Simulation summary

Within DFT (PBEsol), Hf4C3O (No. 166) (using the Ti4C3O cell parameters) is found to have an electronic density of states near the Fermi level (within about 0.2 eV) of 0.245 states/eV per atom.

Within DFT (PBEsol), Zn2GaGe (No. 51) is found to have a formation energy from the elements of 0.10 eV per atom.

Within r2SCAN-L, Ta5Al (No. 65) (uniaxial [010] strain of +2.25%, laterally clamped) is found to have a calculated band gap E_g of 0.00 eV.

Within hybrid DFT (HSE06), BaAg2 (No. 65) is found to have a formation energy from the elements of -0.28 eV per atom.

H4MnO2F2 (No. 12) (using the H4CuO2F2 cell parameters) was studied in hybrid DFT (HSE06), where its net spin moment equals 0.56 Bohr magnetons per atom.

Within hybrid DFT (HSE06), Bi2TeO6 (No. 64) (at p = 6 GPa) is found to have a calculated band gap E_g of 2.94 eV.

Cr4FeAl5 (No. 123) was studied in MACE-MPA-0 (machine-learned potential), where its K_0 equals 109 GPa.

Ta4Sb2AsP (P-3m1) was studied in DFT (PBEsol), where its min. optical phonon freq. at Γ (imag. as negative) equals 69.92 cm^-1.

Measurements on TaAl3 (I4/mmm) find a volume of 15.75 Å³/atom (293 K, diffraction). Within PET-OMat-S (machine-learned potential), D022 TaAl3 (No. 139) is found to have an average volume per atom of 16.0 Å³ per atom.

Ca2RuAg3O6 (No. 12) was studied in optPBE-vdW, where its electronic density of states near the Fermi level (within about 0.4 eV) equals 0.251 states/eV per atom, its spin polarization around the Fermi energy equals 42.17 % and its maximum site-projected spin moment equals 1.876 μ_B.

HfPt7 (I4/mmm) was studied in MACE-MPA-0 (machine-learned potential) (remark: without LO-TO splitting), where its highest phonon wavenumber at q = 0 (without LO–TO splitting) equals 164 cm^-1.

K7Ag5Sb4O16 (No. 3) was studied in DFT (PBEsol), where its formation energy from the elements equals -1.23 eV per atom.

HfO2 (No. 60) (uniaxial [001] strain of +1.5%, laterally clamped) was studied in GLLB-SC, where its m_e* equals 1.07 m₀.

As measured, WN (P-6m2) has a volume of 10.23 Å³/atom (diffraction). Within DFT (r2SCAN), WN (No. 194) is found to have an average volume per atom of 10.1 Å³ per atom.

C5H5Br5 (No. 14) was studied in PBEsol0, where its calculated band gap E_g equals 5.60 eV.

Mo4Te7Se (No. 8) (-3.6% biaxial strain in (100), no Poisson relaxation) was studied in rev-vdW-DF2 (remark: doubtful), where its hole effective mass (harmonic mean over directions) equals 0.678 m₀.